DFT results

Task: estimate the PBE+D3 result for potassium telluride (K<sub>2</sub>Te) in Fm-3m, no. 225 ((001) biaxial strain, ε = -1%).
Answer: volume 44.6 Å³/atom
Experimentally, unstrained K2Te (Fm-3m) has a volume of 45.15 Å³/atom (diffraction).